r²SCAN+U gives Nd7Mn9O28 in Pm a volume of 11.7 Å³/atom. rev-vdW-DF2 predicts that COF2 in Cmcm, orthorhombic has a volume of 15.0 Å³/atom. DFT-r2SCAN gives Zn4As2Br3 in Pa-3, cubic a volume of 23.8 Å³/atom. r²SCAN+rVV10 predicts that PaSiTe in I4/mmm, tetragonal has a volume of 24.1 Å³/atom. r²SCAN+rVV10 predicts that Cu3Cd6In3Sn2S14 in P1, triclinic has a volume of 23.5 Å³/atom. r²SCAN+rVV10 predicts that CuBe2AlTe4 in I-42m has a volume of 24.8 Å³/atom. r²SCAN+rVV10 gives ZnIn2O2F4 in P4_2/mnm, tetragonal a volume of 12.7 Å³/atom. DFT-r2SCAN gives MnNiAl2 in I4/mmm, tetragonal a volume of 12.7 Å³/atom. r²SCAN+D4 predicts that tsumoite (BiTe) has a volume of 35.3 Å³/atom. Experimentally, it has a volume of 33.94 Å³/atom (diffraction). DFT-r2SCAN gives BaBe3O4 in P-62c, hexagonal a volume of 10.8 Å³/atom. DFT-r2SCAN gives CuCo3O6 in C2/m, monoclinic a volume of 10.0 Å³/atom. DFT-r2SCAN predicts that Cu11Zn4GeSe16 in R3m, rhombohedral has a volume of 21.0 Å³/atom. r²SCAN+rVV10 predicts that LiBaN in Pca2_1, orthorhombic has a volume of 18.2 Å³/atom. r²SCAN+rVV10 gives K3C4S in P3m1 a volume of 24.1 Å³/atom. r²SCAN+rVV10 predicts that BaNi2 in P21/m has a volume of 27.6 Å³/atom. DFT-r2SCAN gives BaSr3In6Ga2Ge15 in R3, rhombohedral a volume of 25.8 Å³/atom. DFT-r2SCAN gives eta-Mn3N2 a volume of 10.6 Å³/atom. DFT-r2SCAN gives Fe4RuSi5 in R-3m, rhombohedral a volume of 10.7 Å³/atom. DFT-PBEsol predicts that Y4ZrRh2N in C2/c, monoclinic has a volume of 20.8 Å³/atom. rev-vdW-DF2 gives TaSe in R-3m a volume of 20.9 Å³/atom. DFT-r2SCAN predicts that SrPbTiSnS6 in P2_1/m, monoclinic has a volume of 22.5 Å³/atom. DFT-r2SCAN predicts that Mg2SnSiN4 in I-42m, tetragonal has a volume of 12.1 Å³/atom. r²SCAN+rVV10 predicts that tetragonal TlSe in I4/mcm has a volume of 28.3 Å³/atom. Measurements on TlSe (I4/mcm) find a volume of 28.02 Å³/atom (diffraction). DFT-PBEsol predicts that Sn7Sb2Te2 in R-3m, rhombohedral has a volume of 30.2 Å³/atom.